First-principles data

When Co1 Ta2 [I4/mcm, no. 140] is calculated with rMS-RPBEl, the volume is 15.2 Å³/atom. Experimentally, Co1 Ta2 (I4/mcm) has a volume of 15.49 Å³/atom (diffraction).

We ran r2SCAN+D3(BJ) on Mg1 O2 Sc6 Zn1 [Fm-3m, no. 225] (+1.6% biaxial strain in the (110) plane, other dimensions held) and found that its density of states within about 0.2 eV of the Fermi level is 0.492 states/eV per atom, its energy relative to the unstrained cell is 6.701 meV/atom and its mean in-plane stress, positive in tension is 3.824 GPa.

When CaGe2O5 [P-1] is calculated with HSE, the lattice constant a is 5.456 Å, the lattice constant b is 5.521 Å, the lattice constant c is 6.902 Å, the density is 4.817 g/cm³, the mean distance to the nearest neighbour is 1.834 Å and the shortest distance from Ca to its first shell of neighbours is 2.288 Å. In experiments on CaGe2O5 (P-1), c = 6.862 Å (powder X-ray diffraction, on the paper's own axes). In experiments on CaGe2O5 (phase not stated), the density is 4.86 g/cm³.

We ran HSE on Br1 Cl1 Cu2 I4 [Pm, no. 6] and found that its formation energy is -0.35 eV/atom.

We ran HSE on O3 S1 Zn4 [I-42m, no. 121] (-1.6% uniaxial strain along [110]) and found that its volume is 13.6 Å³/atom.

When Ag5 K7 O16 Sb4 [P2, no. 3] is calculated with r²SCAN, the mean distance from the K site to its first shell of neighbours is 2.682 Å.

When IrN2 [P21/c] is calculated with r²SCAN, the volume is 9.3 Å³/atom.

We ran PET-OMat-S (machine-learned potential) on Ba2 Na2 Se1 Te2 [C2/m, no. 12] and found that its lowest optical phonon at the zone centre (negative if imaginary) is 43.13 cm⁻¹.

When SnPb12Si [R3m] is calculated with PET-OMat-S (machine-learned potential), the volume is 41.1 Å³/atom.

We ran GGA-PBEsol on Mg1 O6 Si1 Y2 [R-3, no. 148] and found that its elastic constant C33 is 338.9 GPa, its elastic constant C44 is 56.77 GPa, its Poisson's ratio (Hill average) is 0.314, its longitudinal speed of sound in a polycrystal is 7.163 km/s, its transverse speed of sound in a polycrystal is 3.731 km/s and its elastic Debye temperature is 572.9 K.

We ran GGA-PBEsol on Al2 Co3 Nb1 [P4/mmm, no. 123] and found that its density is 7.445 g/cm³, its mean distance to the nearest neighbour is 2.473 Å, its lattice constant a is 2.774 Å, its lattice constant c is 9.380 Å and its mean distance from the Nb site to its 8 nearest neighbours is 2.655 Å.

We ran HSE on Ag2 Cu2 Zn1 [R-3m, no. 166] and found that its density of states within about 0.2 eV of the Fermi level is 0.257 states/eV per atom.

We ran GGA-PBEsol on Li2PbGeS3Se [Cc] and found that its calculated band gap is 1.84 eV.

When La2 Nb2 O9 Sr1 [I4/mmm, no. 139] is calculated with rMS-RPBEl (remark: doubtful: it includes the strain energy of another functional's geometry), the formation energy is -2.95 eV/atom.

When Ba3 Ca1 O9 Ru2 [P-3m1, no. 164] is calculated with MACE-MPA-0 (machine-learned potential), the formation energy is -2.20 eV/atom.

We ran GGA-PBEsol on Co2 Sn1 Ti1 [P4/mmm, no. 123] (+1% biaxial strain in the (001) plane, other dimensions held) and found that its calculated band gap is 0.00 eV.

When Ge3 Se2 Te1 [P2/m, no. 10] is calculated with r²SCAN, the volume is 23.7 Å³/atom.

When Ag3 Pd5 [Cm, no. 8] is calculated with r²SCAN, the density of states within about 0.2 eV of the Fermi level is 0.847 states/eV per atom and the energy relative to the Imm2 order is -3.661 meV/atom.

We ran GW (G0W0@HSE06) on ordered Hf0.75Zr0.25O2 [Amm2, no. 38] (+3% biaxial strain in the (001) plane) and found that its calculated smallest direct gap is 6.012 eV.

We ran revTPSS on Ag3 Cu1 In4 Te8 [P-4, no. 81] and found that its calculated band gap is 0.25 eV.

When Al2 Fe1 Rh3 [P4/mmm, no. 123] (-1.6% biaxial strain in the (001) plane) is calculated with DFT-LDA, the density of states within about 0.2 eV of the Fermi level is 0.493 states/eV per atom, the spin polarisation near the Fermi level is -56.11 %, the largest spin moment on one atom is 2.926 μB, the magnetocrystalline anisotropy (positive for an easy axis) is 0.014 meV/atom, the magnetocrystalline anisotropy per volume (positive for an easy axis) is 0.181 MJ/m³ and the orbital moment of the most magnetic element is 0.070 μB.

We ran r²SCAN on La1 Mn1 Si2 Ti1 [I-4m2, no. 119] (remark: doubtful) and found that its density of states within about 0.2 eV of the Fermi level is 0.676 states/eV per atom, its spin polarisation near the Fermi level is -41.03 %, its shear modulus (Hill average) is 59.16 GPa, its Young's modulus (Hill average) is 146.1 GPa, its elastic constant C11 is 150.6 GPa and its elastic constant C12 is 62.23 GPa.

We ran vdW-DF3-opt2 on B1 Ga1 P2 [R3m, no. 160] and found that its hole mass (harmonic mean over directions) is 0.271 m_e, its shear modulus (Hill average) is 76.26 GPa, its Young's modulus (Hill average) is 185.1 GPa, its elastic constant C11 is 206.3 GPa and its elastic constant C12 is 49.79 GPa.

We ran GGA-PBEsol on Al4 Co1 Ni1 W2 [P4mm, no. 99] and found that its lowest optical phonon at the zone centre (negative if imaginary) is 57.53 cm⁻¹.

We ran r2SCAN+rVV10+SOC on 1T-NbS2 (at 1.5 GPa) and found that its volume is 18.8 Å³/atom.

When Ca2MgHg4Ga3 [P-4m2] is calculated with r²SCAN, the volume is 22.9 Å³/atom.

We ran HSE06+D3 on C12H24N2Te2 [P-1, no. 2] and found that its density is 1.862 g/cm³, its mean distance to the nearest neighbour is 1.145 Å, its lattice constant a is 4.815 Å, its lattice constant b is 6.364 Å, its lattice constant c is 13.82 Å and its mean distance from the Te site to its first shell of neighbours is 2.051 Å.

We ran optPBE-vdW on Fe4 Ni1 Pt5 [P4/mmm, no. 123] (at 1.5 GPa) and found that its net magnetic moment is 1.38 μB/atom.

We ran PET-MAD-S 1.6 (machine-learned potential) on Cd2 Pb2 Se3 Te1 [P3m1, no. 156] and found that its lowest optical phonon at the zone centre (negative if imaginary) is -32.16 cm⁻¹.

When Ca1 Ge1 La1 Sn1 [Amm2, no. 38] is calculated with HSE, the lowest optical phonon at the zone centre (negative if imaginary) is 79.35 cm⁻¹.

When MgCdZn2S4 [I-42m] (+0.75% biaxial strain in the (001) plane) is calculated with HSE, the volume is 22.0 Å³/atom.

We ran r²SCAN on Hf1 N4 Ta4 [I4/m, no. 87] (on the lattice of HfZr4N4) and found that its mean distance to the nearest neighbour is 2.210 Å and its mean distance from the Ta site to its 5 nearest neighbours is 2.319 Å.